Calculated properties

Within DFT (PBE), wurtzite lithium chloride (+0.8% strain applied along the [0001] axis) is found to have a mean atomic volume of 21.0 A^3/atom. Experiment gives unstrained LiCl (Fm-3m) a volume of 17.00 Å³/atom (diffraction).

DyCeFe2Si2 (space group P4mm) (+0.5% biaxial strain in the (001) plane) was studied in PET-OMat-S (machine-learned potential), where its mean atomic volume equals 17.9 A^3/atom.

Eu2PtAu (space group Fm-3m) (+1.2% (001) biaxial strain) was studied in DFT (PBEsol), where its mean atomic volume equals 23.1 A^3/atom.

cubic nickel monoxide (-0.75% (001) biaxial strain) was studied in DFT-LDA (remark: not the ground state; doubtful), where its mean atomic volume equals 8.2 A^3/atom. As measured, unstrained NiO (Fm-3m) has a volume of 9.11 Å³/atom (diffraction).

Si2CGe (space group R3m) (+1.5% strain applied along the [0001] axis) was studied in DFT-LDA, where its mean atomic volume equals 14.5 A^3/atom.

Within DFT (PBE), Sn6SSe2Te3 (space group C2) is found to have a mean atomic volume of 30.2 A^3/atom.

Within PET-OMAD-S (machine-learned potential), WPO5 (space group Pnma) is found to have a mean atomic volume of 14.2 A^3/atom. As measured, WPO5 (Pna21) has a volume of 13.67 Å³/atom (diffraction).

Within r2SCAN meta-GGA, potassium metal (space group Im-3m) is found to have a mean atomic volume of 76.0 A^3/atom. In experiments on it, the volume is 75.62 Å³/atom (diffraction).

Within SevenNet-0 (machine-learned potential), SnSi5Ge6 (space group Pmm2) (+1.5% strain applied along the [010] axis) is found to have a mean atomic volume of 23.0 A^3/atom.

Within DFT (PBE), CSiGe (space group Cm) is found to have a mean atomic volume of 14.4 A^3/atom.

Ga2GeSiO7 (space group Cm) was studied in MACE-MPA-0 (machine-learned potential), where its mean atomic volume equals 11.4 A^3/atom.

Within MACE-MPA-0 (machine-learned potential), CeRhAg2In3 (space group P-4m2) is found to have a mean atomic volume of 23.6 A^3/atom.

Ta4GeC3 (space group P-43m) (+0.5% strain applied along the [001] axis) was studied in DFT-LDA, where its mean atomic volume equals 15.6 A^3/atom.

tungsten digermanide (space group I4/mmm) (+1% (100) biaxial strain) was studied in DFT (PBEsol), where its mean atomic volume equals 15.1 A^3/atom.

Within MACE-MPA-0 (machine-learned potential), Y2GeSiO7 (space group Cm) (-1.5% (010) biaxial strain) is found to have a mean atomic volume of 13.8 A^3/atom.

Within DFT (PBEsol), MgSnAl4O8 (space group C2/m) is found to have a mean atomic volume of 10.5 A^3/atom.

Within DFT-LDA, Hf2ZrNbO8 (space group Pmm2) is found to have a mean atomic volume of 10.5 A^3/atom.

Within PET-OMat-S (machine-learned potential), cobalt(II) selenide (space group P63/mmc) (-2.4% strain applied along the [0001] axis) is found to have a mean atomic volume of 14.6 A^3/atom. As measured, unstrained CoSe (P63/mmc) has a volume of 15.12 Å³/atom (diffraction).

Within DFT-LDA, ordered Al0.5Ga0.5 (space group P4/mmm) (under 4 GPa) is found to have a mean atomic volume of 15.5 A^3/atom.

GeSiN2O (space group Cm) (-1% strain applied along the [100] axis) was studied in DFT (PBE), where its mean atomic volume equals 13.0 A^3/atom.

Within r2SCAN meta-GGA, ZrWC2 (space group P-6m2) (-1.2% (0001) biaxial strain) is found to have a mean atomic volume of 11.5 A^3/atom.

TaOTe (space group Pmn21) was studied in DFT (PBEsol), where its mean atomic volume equals 17.6 A^3/atom.

Within SevenNet-0 (machine-learned potential), Pb2ZrSnO6 (space group P4/mmm) is found to have a mean atomic volume of 14.5 A^3/atom.

half-Heusler ScPtSb (space group F-43m) was studied in CHGNet 0.3.0 (machine-learned potential), where its mean atomic volume equals 22.0 A^3/atom.